Simulation summary

GGA-PBE gives SiGe (#166) an atomic volume of 22.0 Å^3/atom. PET-OMat-S (machine-learned potential) predicts that MoRu2Nb (#99) has an atomic volume of 15.8 Å^3/atom. PET-OMat-S (machine-learned potential) gives cubic SrTiO3 (Pm-3m) (-1.5% uniaxial strain along [001]) a lowest optical phonon frequency at Γ (imaginary shown as negative) of -148.2 cm-1. GFN1-xTB (tight binding) gives cubic BAs an atomic volume of 13.1 Å^3/atom. In the lab, it shows a volume of 13.63 Å³/atom (diffraction). r2SCAN+rVV10 gives Bi2FeAlO6 (Pmm2) (+1% biaxial strain in the (001) plane) (remark: not the ground state; doubtful) an electron effective mass m* of 2.74 m0. HSE03 predicts that AlYN2 (#123) (fixed ScAlN2 cell) (remark: doubtful: the step to a band edge, which was taken from another method's bands, may not hold here) has a computed band gap Eg of 1.10 eV. optB88-vdW gives Li5AgO2S (P4/mmm) an electron effective mass m* of 0.96 m0. r2SCAN+D3(BJ) predicts that AuBr (#138) has a computed direct band gap of 1.873 eV. GGA-PBEsol gives Ru6Ge2Si (#174) (-0.5% (0001) biaxial strain) a strain perpendicular to the (0001) plane of 0.477 %. PBE+D3(BJ) gives GeSe2O6 (#14) a computed band gap Eg of 4.06 eV. In the lab, it shows a band gap of 5.27 eV (powder, optical diffuse reflectance). r2SCAN meta-GGA predicts that AlIn2As3 (#6) (-2.4% uniaxial strain parallel to [100]) has a length of lattice vector a of 7.124 Å, a lattice parameter b of 4.251 Å, a lattice constant c of 10.36 Å, a crystal density of 5.096 g/cm3, a mean nearest-neighbour distance of 2.525 Å and a shortest bond length from In to its first coordination sphere of 2.580 Å. GGA-PBEsol gives Al2YScO6 (#225) a crystal density of 4.865 g/cm3, a mean nearest-neighbour distance of 1.974 Å, a length of lattice vector a of 7.291 Å and an average distance from the Sc site to its 12 nearest neighbors of 2.578 Å.